Computed values

Crystal, Symmetry, Case, Functional, Remark, Result, lab value
beta′-AgMg, -, -, BEEF-vdW, -, a-axis lattice constant 3.371 Å, a = 3.32 Å (B2)
Li2SiO3 (dilithium metasilicate), "Cmc2_1, No. 36", on the r2SCAN structure, r2SCAN0, -, calculated Eg 8.33 eV, -
zinc-blende cadmium(II) telluride, -, -, PBE+D3, -, static εr 11.7, "static permittivity 10.2 (zincblende, 300 K)"
L12 YPd3, Pm-3m, -, r2SCAN, -, atomic volume 17.2 Å³ per atom, volume 16.89 Å³/atom (diffraction)
chalcopyrite zinc tin diarsenide, -, -, revPBE+D3, -, a-axis lattice constant 5.827 Å; c-axis lattice parameter 11.694 Å, "a = 5.851, c = 11.704 Å (chalcopyrite, 298 K)"
strontianite (strontium carbonate), -, -, B3LYP, -, shear modulus of a randomly oriented polycrystal 30.1 GPa; E (polycrystalline average) 77.2 GPa; isotropic Poisson ratio ν 0.281; single-crystal elastic constant C11 75.3 GPa; single-crystal elastic constant C12 30.0 GPa; single-crystal elastic constant C13 37.9 GPa, shear modulus 31 GPa (Brillouin scattering)
CdEuGeSe4, "Ama2, No. 40", -, r2SCAN+D3, -, atomic volume 26.8 Å³ per atom, -
defect chalcopyrite HgIn2Te4, I-4, on the r2SCAN+rVV10 structure, G0W0 from PBE, -, calculated smallest direct gap 1.23 eV, "band gap 0.86 eV (defect chalcopyrite, 298 K, structure assignment uncertain)"
zinc-blende indium monoarsenide, "F-43m, No. 216", -, LAK, without LO-TO splitting, highest phonon wavenumber at q = 0 (without LO–TO splitting) 206 cm-1, "highest zone-centre phonon 215 cm⁻¹ (polycrystal, far-infrared reflectivity)"
Li2ZrF6 (dilithium hexafluorozirconate), "P-31m, No. 162", -, r2SCAN, -, highest zone-center phonon frequency with LO-TO splitting 634 cm-1, -
CdCl2 (cadmium dichloride), "R-3m, No. 166", -, BLYP, it relaxed far from the starting structure, formation energy from the elements -1.14 eV atom⁻¹, formation enthalpy -391 kJ/mol (298 K)
InSmBa2Se5, "Cmc2_1, No. 36", -, LAK, -, a-axis lattice constant 4.371 Å; cell length b 19.411 Å; c-axis lattice parameter 13.642 Å, "a = 4.287, b = 18.805, c = 13.25 Å (153 K, diffraction, on the paper's own axes)"